Computed values

[PET-OMAD-S (machine-learned potential)] BaAg2TlSe4 (I-42m, tetragonal): GH = 16.49 GPa, Hill-averaged Young's modulus = 44.02 GPa, C11 = 91.14 GPa, C12 = 58.31 GPa, C13 = 26.82 GPa, C33 = 42.77 GPa
[MACE-MPA-0 (machine-learned potential)] Ti2VSn (Cmcm, orthorhombic): GH = 48.36 GPa, Hill-averaged Young's modulus = 127.1 GPa, νH = 0.314, polycrystalline P-wave velocity = 5.229 km/s, isotropic aggregate VS = 2.725 km/s, elastic Debye temperature θD = 353.6 K
[PBEsol] Au2B2S2TeSe (C2): GH = 37.27 GPa, Hill-averaged Young's modulus = 93.09 GPa, νH = 0.249, polycrystalline P-wave velocity = 3.787 km/s, isotropic aggregate VS = 2.190 km/s
[MACE-MPA-0+D3(BJ) (machine-learned potential)] Ga6As5Sb (P3m1, trigonal), in the unit cell of Al6As5Sb: GH = 33.14 GPa, Hill-averaged Young's modulus = 85.93 GPa, C11 = 120.4 GPa, C12 = 47.01 GPa, C13 = 41.19 GPa, C33 = 133.7 GPa
[MACE-MPA-0 (machine-learned potential)] Ga2SiO5 (Pnma, orthorhombic): GH = 60.48 GPa, Hill-averaged Young's modulus = 156.3 GPa, νH = 0.292, polycrystalline P-wave velocity = 6.854 km/s, isotropic aggregate VS = 3.712 km/s, elastic Debye temperature θD = 543.1 K
[EAM (force field)] B2 NiAl (Pm-3m): GH = 67.58 GPa, Hill-averaged Young's modulus = 177.9 GPa, energy relative to the CuPt-type phase = -219.9 meV per atom, νH = 0.316, polycrystalline P-wave velocity = 6.338 km/s, isotropic aggregate VS = 3.285 km/s [experimental value: shear modulus 71.5 GPa (polycrystal, 295 K), Young's modulus 206 GPa (B2), Poisson's ratio 0.313 (298 K)]
[PET-OMAD-S (machine-learned potential)] CaInI3 (R3m): GH = 5.82 GPa, Hill-averaged Young's modulus = 15.19 GPa, C11 = 21.29 GPa, C12 = 8.38 GPa, C13 = 9.92 GPa, C33 = 18.09 GPa
[PBEsol] CsKPdSi2 (P-6m2, hexagonal): GH = 8.53 GPa, Hill-averaged Young's modulus = 22.44 GPa, νH = 0.316
[PET-MAD-S 1.6 (machine-learned potential)] Sc4SiGeS2 (Cmmm): GH = 55.82 GPa, Hill-averaged Young's modulus = 136.5 GPa, νH = 0.223, polycrystalline P-wave velocity = 6.508 km/s, isotropic aggregate VS = 3.886 km/s, elastic Debye temperature θD = 476.9 K
[SevenNet-l3i5 (machine-learned potential)] HfZrTi2Mn2Ru2 (P-4m2, tetragonal): GH = 26.33 GPa, Hill-averaged Young's modulus = 75.47 GPa, C11 = 222.1 GPa, C12 = 192.6 GPa, C13 = 150.0 GPa, C33 = 264.4 GPa
[PET-OMat-S (machine-learned potential)] UCu2Ge2 (P4/nmm, tetragonal): GH = 41.15 GPa, Hill-averaged Young's modulus = 109.2 GPa, C11 = 145.8 GPa, C12 = 76.38 GPa, C13 = 89.32 GPa, C33 = 142.3 GPa
[MACE-MPA-0 (machine-learned potential)] Pd3Cu7 (C2/m, monoclinic): GH = 53.46 GPa, Hill-averaged Young's modulus = 142.5 GPa, νH = 0.333, polycrystalline P-wave velocity = 4.691 km/s, isotropic aggregate VS = 2.350 km/s, elastic Debye temperature θD = 332.8 K
[SevenNet-0 (machine-learned potential)] BaDyO6I (P312, trigonal): GH = 30.33 GPa, Hill-averaged Young's modulus = 79.54 GPa, C11 = 152.0 GPa, C12 = 85.03 GPa, C13 = 40.88 GPa, C33 = 69.95 GPa
[PBEsol] In4AlP3Sb2 (I-4m2, tetragonal): GH = 28.28 GPa, Hill-averaged Young's modulus = 72.98 GPa, C11 = 103.3 GPa, C12 = 26.14 GPa, C13 = 45.30 GPa
[SevenNet-0 (machine-learned potential)] La3Pd4Hg4 (Immm, orthorhombic): GH = 12.47 GPa, Hill-averaged Young's modulus = 35.48 GPa, νH = 0.423, polycrystalline P-wave velocity = 2.998 km/s, isotropic aggregate VS = 1.094 km/s, elastic Debye temperature θD = 128.5 K
[PET-MAD-S 1.6 (machine-learned potential)] Cu5Si (C2/m): GH = 55.81 GPa, Hill-averaged Young's modulus = 147.8 GPa, νH = 0.324, polycrystalline P-wave velocity = 5.092 km/s, isotropic aggregate VS = 2.597 km/s, elastic Debye temperature θD = 383.1 K
[SevenNet-l3i5 (machine-learned potential)] Cu4In3Sn2Sb (P3m1, trigonal): GH = 15.75 GPa, Hill-averaged Young's modulus = 43.60 GPa, C11 = 80.87 GPa, C12 = 55.33 GPa, C13 = 51.39 GPa, C33 = 88.42 GPa
[PET-OMat-S (machine-learned potential)] FeNi5 (Cmmm, orthorhombic): GH = 97.44 GPa, Hill-averaged Young's modulus = 248.6 GPa, νH = 0.276, polycrystalline P-wave velocity = 5.959 km/s, isotropic aggregate VS = 3.316 km/s, elastic Debye temperature θD = 495.7 K
[rigid-ion Morse (force field)] NiTiO3 (R3, rhombohedral): GH = 72.80 GPa, Hill-averaged Young's modulus = 191.5 GPa, energy per atom referenced to the R32-ordered phase with 88% unlike pairs = 53.04 meV per atom, νH = 0.315, polycrystalline P-wave velocity = 7.402 km/s, isotropic aggregate VS = 3.846 km/s
[MACE-MPA-0 (machine-learned potential)] MgScAu4Zn2 (R3m, rhombohedral), ordered R3m structure with 75% unlike-atom pairs: GH = 19.75 GPa, Hill-averaged Young's modulus = 55.36 GPa, highest Γ-point phonon frequency of the simulation cell = 246.8 cm⁻¹, energy per atom referenced to the R-3m-ordered phase with 100% unlike pairs = 16.12 meV per atom, νH = 0.402, polycrystalline P-wave velocity = 3.200 km/s
[SevenNet-0 (machine-learned potential)] Sc4SeO2 (R-3m, rhombohedral) (remark: doubtful: it relaxed to a cell whose proportions differ from the given one's by over 8%): GH = 40.41 GPa, Hill-averaged Young's modulus = 112.9 GPa, C11 = 217.9 GPa, C12 = 147.4 GPa, C13 = 161.8 GPa, C33 = 303.0 GPa
[PBEsol] TlBiSTe (R3m, rhombohedral): GH = 21.23 GPa, Hill-averaged Young's modulus = 53.85 GPa, C11 = 75.14 GPa, C12 = 22.56 GPa, C13 = 28.47 GPa
[PET-MAD-S 1.6 (machine-learned potential)] Ag8Cd (I4/mmm): GH = 28.51 GPa, Hill-averaged Young's modulus = 76.69 GPa, C11 = 130.3 GPa, C12 = 45.76 GPa, C13 = 71.72 GPa, C33 = 103.8 GPa
[PET-OMat-S (machine-learned potential)] Ru7Al2 (P-3m1, trigonal): GH = 92.28 GPa, Hill-averaged Young's modulus = 244.9 GPa, C11 = 402.6 GPa, C12 = 189.0 GPa, C13 = 134.5 GPa, C33 = 406.8 GPa
[SevenNet-0+D3(BJ) (machine-learned potential)] monoclinic NaHO: GH = 18.17 GPa, Hill-averaged Young's modulus = 44.75 GPa, νH = 0.232, polycrystalline P-wave velocity = 4.865 km/s, isotropic aggregate VS = 2.875 km/s, elastic Debye temperature θD = 439.1 K
[r²SCAN] YIn2BiTe4 (P2/m): GH = 19.31 GPa, Hill-averaged Young's modulus = 48.09 GPa, νH = 0.245, polycrystalline P-wave velocity = 3.017 km/s, isotropic aggregate VS = 1.753 km/s, elastic Debye temperature θD = 178.2 K
[rVV10] YAgSe2 (R-3m, rhombohedral): GH = 15.93 GPa, Hill-averaged Young's modulus = 43.88 GPa, C11 = 105.6 GPa, C12 = 44.87 GPa, C13 = 44.08 GPa
[SevenNet-l3i5 (machine-learned potential)] RuCoNiAl3 (P-3m1, trigonal), ordered P-3m1 structure with 100% unlike-atom pairs: GH = 62.88 GPa, Hill-averaged Young's modulus = 169.0 GPa, highest Γ-point phonon frequency of the simulation cell = 324.4 cm⁻¹, energy relative to the P3m1 ordering = -8.398 meV per atom, νH = 0.344, polycrystalline P-wave velocity = 6.284 km/s
[PET-OMat-S (machine-learned potential)] NiAgPd3Al (P-6m2, hexagonal): GH = 22.31 GPa, Hill-averaged Young's modulus = 63.73 GPa, C11 = 230.5 GPa, C12 = 140.0 GPa, C13 = 80.05 GPa, C33 = 277.1 GPa
[PET-OMat-S (machine-learned potential)] MgCrIn4Se8 (R3m, rhombohedral): GH = 16.73 GPa, Hill-averaged Young's modulus = 45.07 GPa, C11 = 77.07 GPa, C12 = 36.82 GPa, C13 = 33.04 GPa, C33 = 82.36 GPa
[MACE-MPA-0 (machine-learned potential)] Sr2IrInO6 (C2/m): GH = 42.53 GPa, Hill-averaged Young's modulus = 115.4 GPa, νH = 0.357, polycrystalline P-wave velocity = 5.197 km/s, isotropic aggregate VS = 2.453 km/s, elastic Debye temperature θD = 344.4 K
[PET-OMat-S (machine-learned potential)] MgCd2Zn2O5 (Cm, monoclinic): GH = 31.93 GPa, Hill-averaged Young's modulus = 87.20 GPa, νH = 0.366, polycrystalline P-wave velocity = 5.263 km/s, isotropic aggregate VS = 2.422 km/s, elastic Debye temperature θD = 336.9 K